Simulation summary

HSE06 gives BaSrRh2Co2As4 (C222) a calculated band gap of 0.00 eV.
r2SCAN gives ordered In0.8Ga0.2Sb (No. 44) (remark: without LO-TO splitting) a maximum zone-center phonon frequency (no LO-TO splitting) of 202 1/cm.
LDA gives RbAsCl3F (P1) (remark: doubtful) a hole effective mass (harmonic mean over directions) of 2.860 m0.
HSE06 predicts that MgCuInTeS2 (No. 8) (remark: doubtful: it includes the strain energy of another functional's geometry) has a mixing energy relative to MgCuInTe3 and MgCuInS3 in the Cm structure of 23.01 meV/atom.
PBE0 gives ZnSiN2 (R3m) a calculated band gap of 2.82 eV.
PET-OMAD-S (machine-learned potential) predicts that BaMgAl (No. 139) (+1% uniaxial deformation along [110]) has a strain-induced change in total energy of 0.372 meV/atom and an axial stress under uniaxial loading (tensile positive) of 0.387 GPa.
PBEsol predicts that HfPdGe (No. 216) has a hole effective mass (harmonic mean over directions) of 0.447 m0, an arithmetic mean of the Voigt and Reuss shear moduli of 60.05 GPa, a polycrystalline Young's modulus (Hill) of 159.1 GPa, an elastic modulus C11 of 203.2 GPa and an elastic modulus C12 of 125.0 GPa.
LDA predicts that ZrV4W (No. 216) (pressurized to 3 GPa) has a N(E) within ~0.2 eV of EF of 1.358 states/eV per atom.
r2SCAN predicts that Hf2Ni2AlSb (No. 122) (remark: doubtful) has a hole effective mass (harmonic mean over directions) of 0.874 m0.
r2SCAN gives Hf2SnN (R3m) a density of 12.23 g/cm³, an average nearest-neighbour interatomic distance of 2.446 Å, a lattice parameter a of 3.242 Å, a unit cell dimension c of 21.90 Å and an avg. NN distance at the Hf site (3 neighbors) of 2.258 Å.
WC predicts that CdSnSeTe (No. 160) has a calculated band gap of 0.36 eV.
HISS+SOC gives hexagonal cadmium(II) sulfide a cell volume per atom of 25.0 Å^3/atom. Experimentally, it has a volume of 25.12 Å³/atom (diffraction).